Calculated properties

| formula | space group | case | method | remark | result | experimental value |
|---|---|---|---|---|---|---|
| Ta3Ba4NaO12 | No. 229 | +4.5% shear, axes [110] and [001] | HSE06 | - | theoretical band gap 4.49 eV | - |
| AlCrF6 | No. 123 | P4/mmm ordered phase, 67% dissimilar pairs | PBEsol+DMFT | - | largest lasting moment of a d shell in the paramagnet 2.933 μB; largest instantaneous moment of a d shell 3.016 μB | - |
| PdCoZr2Si2 | No. 12 | - | PET-OMat-S (machine-learned potential) | - | lowest optical phonon at the zone centre (negative if imaginary) 141.7 cm⁻¹ | - |
| chalcopyrite AgGaS2 | I-42d | +1.6% biaxial strain in the (110) plane, other dimensions held | PBEsol | - | mean electron effective mass 0.13 m_e | - |
| vacancy-ordered double perovskite HfCs2Br6 | - | - | r2SCAN | - | density 4.645 g/cm³; mean distance to the nearest neighbour 2.899 Å; lattice constant a 10.97 Å; mean distance from the Hf site to its 6 nearest neighbours 2.618 Å | a = 10.91 Å (K2PtCl6 type) |
| ZrSO | No. 62 | - | HSE06+D3(BJ) | - | formation energy -2.69 eV/atom | - |
| MgCdCo2Ni2In2 | P-4m2 | at 2 GPa | PBEsol | - | volume 14.1 Å³/atom | - |
| Al3Fe2Si | No. 227 | - | PBEsol | - | volume 12.6 Å³/atom | - |
| TiHf3C2S2 | No. 164 | -1.2% (0001) biaxial strain | PET-OMAD-S (machine-learned potential) | - | volume 13.7 Å³/atom | - |
| Pb4Au4YLa3 | No. 12 | in the La3YAu4Ge4 lattice | r2SCAN | - | density of states within about 0.4 eV of the Fermi level 0.470 states/eV per atom | - |
| In2MoTi3 | No. 65 | - | SevenNet-l3i5 (machine-learned potential) | doubtful: it relaxed to a cell whose proportions differ from the given one's by over 8%; without LO-TO splitting | highest zone-center phonon frequency 234 cm-1 | - |
| Sn7Ge2Si5 | R3m | - | BEEF-vdW | doubtful: it includes the strain energy of another functional's geometry | formation energy 0.16 eV/atom | - |
| Hg6TeS5 | No. 157 | - | PET-OMat-S+D3(BJ) (machine-learned potential) | - | formation energy -0.17 eV/atom | - |
| PdS2O5 | C2/c | - | rev-vdW-DF2 | - | volume 14.5 Å³/atom | - |
| Ag3RhSr4 | No. 166 | - | r²SCAN+rVV10 | - | volume 27.1 Å³/atom | - |
| Al4B3Sb7 | No. 44 | - | WC | - | hole mass (harmonic mean over directions) 0.141 m_e | - |
| Ga2SeS | Cm | -3% uniaxial strain along [100], other dimensions held | GW (G0W0 from PBEsol) | doubtful: the step to a band edge, which was taken from another method's bands, may not hold here | theoretical band gap 1.84 eV | - |
| Al2MgS4 | No. 166 | - | PBEsol | - | theoretical band gap 1.90 eV | Al2MgS4 (Pnma): band gap = 4.14 eV (single crystal, 300 K, optical energy gap) |
| NiMnCoFe3 | No. 99 | - | PET-OMat-S (machine-learned potential) | - | lowest optical phonon at the zone centre (negative if imaginary) 134.8 cm⁻¹ | - |
| C6H14N2Te10 | No. 2 | -2.4% axial strain along [100] at fixed cross-section | rVV10 | - | hole mass (harmonic mean over directions) 0.729 m_e; energy relative to the unstrained cell 0.983 meV/atom; uniaxial stress, positive in tension -0.722 GPa | - |
| Ni5CuSb2 | No. 139 | - | MACE-MPA-0 (machine-learned potential) | - | volume 13.2 Å³/atom | - |
| Hf2FeCo2 | Immm | - | SevenNet-l3i5 (machine-learned potential) | - | lowest optical phonon at the zone centre (negative if imaginary) 81.51 cm⁻¹ | - |
| Cr2Nb2CN2 | No. 44 | - | PBEsol | doubtful | formation energy -0.57 eV/atom | - |
| C6H9BF3NO | No. 14 | - | r²SCAN+D3(BJ) | doubtful: two programs disagree under rVV10 | lattice constant b 7.366 Å | a = 7.575, b = 7.524, c = 13.589 Å (98 K, X-ray diffraction, on the paper's own axes) |